Al<sub>4</sub>CuIr<sub>5</sub> (P4/mmm), -1.5% biaxial strain in the (001) plane; r2SCAN meta-GGA; unit-cell edge length a 2.942 Å; unit-cell parameter c 15.14 Å; mass per unit volume 14.35 g/cm^3; mean nearest-neighbor separation 2.543 Å; shortest Cu–X distance (X in the first shell) 2.599 Å; longest Cu–neighbour distance in the first coordination sphere 2.965 Å
C<sub>6</sub>H<sub>12</sub>Se<sub>2</sub> (P-1); HSE06+D3; unit-cell edge length a 4.575 Å; lattice parameter b 9.712 Å; unit-cell parameter c 10.85 Å; mass per unit volume 1.867 g/cm^3; mean nearest-neighbor separation 1.185 Å
Ca<sub>2</sub>Sr<sub>2</sub>Si<sub>3</sub>GeN<sub>4</sub> (Pm); DFT (PBEsol); unit-cell edge length a 7.176 Å; lattice parameter b 3.648 Å; unit-cell parameter c 7.327 Å; mass per unit volume 4.055 g/cm^3; mean nearest-neighbor separation 1.997 Å; lattice angle β of the conventional cell 90.09 deg
ErSeBr (Pmmn); rVV10 (remark: not the ground state); unit-cell edge length a 4.151 Å; lattice parameter b 5.658 Å; unit-cell parameter c 7.823 Å; mass per unit volume 5.895 g/cm^3; mean nearest-neighbor separation 2.827 Å
Sn<sub>2</sub>Ni<sub>3</sub>CoY<sub>4</sub> (Cm), -0.5% biaxial strain in the (010) plane; r2SCAN meta-GGA; unit-cell edge length a 7.674 Å; lattice parameter b 7.594 Å; unit-cell parameter c 7.145 Å; mass per unit volume 6.856 g/cm^3; mean nearest-neighbor separation 2.617 Å; shortest Sn–X distance (X in the first shell) 2.732 Å
Ag<sub>2</sub>Ni<sub>4</sub>Mg<sub>5</sub>Li<sub>7</sub> (Cm), -1% biaxial strain in the (001) plane; r2SCAN meta-GGA; unit-cell edge length a 17.67 Å; lattice parameter b 4.366 Å; unit-cell parameter c 7.539 Å; mass per unit volume 3.855 g/cm^3; mean nearest-neighbor separation 2.598 Å; shortest Ni–X distance (X in the first shell) 2.574 Å
As8Te3 (R-3m), at 1 GPa; r²SCAN+D3(BJ); unit-cell edge length a 3.875 Å; unit-cell parameter c 59.71 Å; mass per unit volume 6.302 g/cm^3; mean nearest-neighbor separation 2.671 Å; shortest As–X distance (X in the first shell) 2.554 Å; longest As–neighbour distance in the first coordination sphere 2.936 Å
MnRaTeO<sub>6</sub> (P312), at 6 GPa; DFT (PBEsol); unit-cell edge length a 5.068 Å; unit-cell parameter c 5.751 Å; mass per unit volume 6.549 g/cm^3; mean nearest-neighbor separation 1.977 Å; shortest Ra–X distance (X in the first shell) 2.658 Å; longest Ra–neighbour distance in the first coordination sphere 2.658 Å
GeClBr (C2/m); r²SCAN+rVV10; unit-cell edge length a 12.16 Å; lattice parameter b 3.902 Å; unit-cell parameter c 7.408 Å; mass per unit volume 3.610 g/cm^3; mean nearest-neighbor separation 2.463 Å; lattice angle β of the conventional cell 100.2 deg
rosiaite-type lead metaantimonate, +1.5% uniaxial strain along [1-100]; DFT (PBEsol); unit-cell edge length a 5.386 Å; unit-cell parameter c 5.340 Å; mass per unit volume 6.843 g/cm^3; mean nearest-neighbor separation 2.069 Å; shortest Pb–X distance (X in the first shell) 2.554 Å; longest Pb–neighbour distance in the first coordination sphere 2.560 Å; vs observed: unstrained PbSb2O6 (hexagonal, P-31m): a = 5.298, c = 5.375 Å (X-ray diffraction)
A15 Mo3Pt (Pm-3n), at 10 GPa; r2SCAN meta-GGA; unit-cell edge length a 4.936 Å; mass per unit volume 13.34 g/cm^3; mean nearest-neighbor separation 2.541 Å; shortest Pt–X distance (X in the first shell) 2.759 Å; longest Pt–neighbour distance in the first coordination sphere 2.759 Å; volume change -3.246 %; vs observed: Mo3Pt (A15, Pm-3n) at ambient pressure: a = 4.989 Å
AgSbS<sub>16</sub>F<sub>6</sub> (C2/c), at 1 GPa; r²SCAN+D3(BJ); unit-cell edge length a 16.83 Å; lattice parameter b 7.693 Å; unit-cell parameter c 15.30 Å; mass per unit volume 2.941 g/cm^3; mean nearest-neighbor separation 2.029 Å; shortest Sb–X distance (X in the first shell) 1.890 Å; vs observed: AgSbS16F6 (C2/c): a = 17.535, b = 7.846, c = 15.675 Å (single crystal, single-crystal X-ray diffraction, on the paper's own axes)
Ti3NbAl8 (Cm), -1% uniaxial strain along [010]; r2SCAN meta-GGA; unit-cell edge length a 7.841 Å; lattice parameter b 7.889 Å; unit-cell parameter c 6.396 Å; mass per unit volume 3.988 g/cm^3; mean nearest-neighbor separation 2.716 Å; shortest Ti–X distance (X in the first shell) 2.712 Å
In3Ga3NP4As (P1), +0.75% biaxial strain in the (010) plane; HSE06 hybrid DFT; unit-cell edge length a 6.799 Å; lattice parameter b 6.782 Å; unit-cell parameter c 7.586 Å; mass per unit volume 4.908 g/cm^3; mean nearest-neighbor separation 2.259 Å; shortest Ga–X distance (X in the first shell) 1.970 Å
WTa<sub>2</sub>N<sub>3</sub> (P3), -3% biaxial strain in the (0001) plane; r2SCAN meta-GGA; unit-cell edge length a 5.032 Å; unit-cell parameter c 5.921 Å; mass per unit volume 15.03 g/cm^3; mean nearest-neighbor separation 2.032 Å; shortest N–X distance (X in the first shell) 1.964 Å; longest N–neighbour distance in the first coordination sphere 2.158 Å
IrCo<sub>3</sub>Mo<sub>12</sub> (Fm-3); r2SCAN meta-GGA; unit-cell edge length a 9.809 Å; mass per unit volume 10.70 g/cm^3; mean nearest-neighbor separation 2.516 Å